First-principles data

compound; symmetry; system; functional; remark; result; expt.
CoCrP2; Pmc21; (110) surface, 8.2 Å film; r²SCAN; -; "density of states within about 0.2 eV of the Fermi level 0.455 states/eV per atom; spin polarisation near the Fermi level -29.88 %; largest spin moment on one atom 2.549 μB"; -
Sc4CN(010) surface; No. 12; 9.7 Å slab; r²SCAN; -; theoretical band gap 0.0 eV; -
Ba7SrS8; No. 187; -; HSE06; -; volume 32 Å³ per atom; -
GaAl5PAs5; No. 25; Ge-for-P substitution, on 1 of 4 sublattice sites; HSE06; -; "theoretical widest gap near the Fermi level 1.634 eV; theoretical gap between filled and empty levels 0.000 eV"; -
WC-type NbN; P-6m2; -; rev-vdW-DF2; -; density of states within about 0.4 eV of the Fermi level 0.159 states/eV per atom; -
La2Y3(0001) surface; No. 166; 14.5 Å slab; vdW-DF2; -; work function 2.5 eV; -
WRu2Pt; No. 63; -; PBEsol+DMFT; -; theoretical band gap 0.0 eV; -
Cs4RhO4(010) surface; No. 12; 6.6 Å slab; PBEsol; -; electron affinity 1.2 eV; -
HfTiNbSi6; No. 44; -; HSE06; -; density of states within about 0.2 eV of the Fermi level 0.405 states/eV per atom; -
Fe6Co(11-20) surface; No. 148; 15.7 Å slab; r²SCAN; -; magnetic moment 2.5 μB per atom; -
LaZr2Ga2(100) surface; No. 139; 8.5 Å slab; HSE06; -; work function 3.3 eV; -
CeAgAs2; No. 129; -; HSE06; -; "density of states within about 0.2 eV of the Fermi level 0.258 states/eV per atom; spin polarisation near the Fermi level 19.86 %; largest spin moment on one atom 0.925 μB"; CeAgAs2 (orthorhombic HfCuSi2 derivative, Pbcm): ordered moment = 1 μB (powder, for Ce, neutron diffraction)
Zn2Sn2As2PSb; No. 1; -; r²SCAN; -; "lattice constant a 5.937 Å; lattice constant b 5.926 Å; lattice constant c 7.243 Å; density 5.354 g/cm³; mean distance to the nearest neighbour 2.471 Å; mean distance from As to its 4 nearest neighbours 2.562 Å"; -
Pd7AlGe2(100) surface; No. 139; 4.0 Å slab; LDA; -; density of states within about 0.2 eV of the Fermi level 0.500 states/eV per atom; -
TiPtNiZn; No. 119; Nb-for-Ti substitution, on 1 of 8 sublattice sites; HSE06; -; density of states within about 0.4 eV of the Fermi level 0.459 states/eV per atom; -
Ta5W4Mo; No. 123; -; PBEsol; -; density of states within about 0.4 eV of the Fermi level 0.734 states/eV per atom; -
CaF2 (calcium fluoride); No. 225; Nb-for-Ca substitution, 5% Nb doping; r²SCAN; -; "lattice constant a 5.431 Å; mean distance from the doped site to its 8 nearest neighbours 2.320 Å; change in volume per atom -0.446 %"; -
Sr2Ga2Al(010) surface; No. 12; 4.6 Å slab; SOGGA; doubtful; density of states within about 0.2 eV of the Fermi level 0.598 states/eV per atom; -
Co5Cu2Al7; P4/mmm; Ir substituting for Co (site 2 of 3), 10% Ir; TM; -; density of states within about 0.4 eV of the Fermi level 0.387 states/eV per atom; -
TaSnSSe3; -; Bi-for-Se substitution (next to 1 Sn and 2 Ta) in a sheet, 16.7% Bi doping; vdW-DF3-opt1; -; density of states within about 0.4 eV of the Fermi level 0.295 states/eV per atom; -
Cu2Al; P-3m1; (10-10) surface, 10.7 Å film; r²SCAN+D3(BJ)-ATM; -; theoretical band gap 0.0 eV; -
MgZrSn; P4/nmm; (001) surface, 7.8 Å film; r²SCAN; -; density of states within about 0.2 eV of the Fermi level 0.726 states/eV per atom; -
L12 PdCu3; -; Pt-for-Cu substitution, on 1 of 24 sublattice sites; HSE06; -; density of states within about 0.4 eV of the Fermi level 0.267 states/eV per atom; -
Bi2O3; Pbcn; -; HSE06; -; "lattice constant a 12.04 Å; lattice constant b 5.556 Å; lattice constant c 5.537 Å; density 8.356 g/cm³; mean distance to the nearest neighbour 2.111 Å; shortest distance between two atoms 2.072 Å"; Bi2O3 (α (bismite), P21/c): density = 9.371 g/cm³ (298 K, X-ray density)
Cd2Hg3STe4; Cm; -; r²SCAN; -; shortest distance between two atoms 2.546 Å; -
Sr2SnO4 (strontium orthostannate); No. 64; Cd-for-Sr substitution, on 1 of 8 sublattice sites; PBEsol; -; "theoretical widest gap near the Fermi level 2.385 eV; theoretical gap between filled and empty levels 2.385 eV"; undoped Sr2SnO4 (Cmce): optical gap = 4.6 eV (roughly, at an unstated temperature, by optical absorption)
Ag2Sn3Se8; No. 12; Al-for-Sn substitution (site 2 of 2), on 1 of 6 sublattice sites; r²SCAN; -; theoretical gap between filled and empty levels 0.000 eV; -
Ti6TaAlC4; P-6m2; neutral O interstitial, 48-atom cell; mBEEF; -; density of states within about 0.4 eV of the Fermi level 0.411 states/eV per atom; -
CaAl2O4 (monocalcium aluminate); No. 11; (010) face, 7.5 Å slab; LDA; -; ionization energy 5.7 eV; -
Cu2ZnSiS2Te2; No. 42; Bi-for-Te substitution, on 1 of 8 sublattice sites; r²SCAN; -; "lattice constant a 7.735 Å; lattice constant b 8.091 Å; lattice constant c 11.30 Å; mean distance from the doped site to its 4 nearest neighbours 2.616 Å; change in volume per atom 0.356 %"; -
ZrRe2; No. 194; -; PBEsol; -; formation energy -0.4 eV per atom; -
Co2PtTe6; No. 162; -; PBEsol; -; volume 23 Å³ per atom; -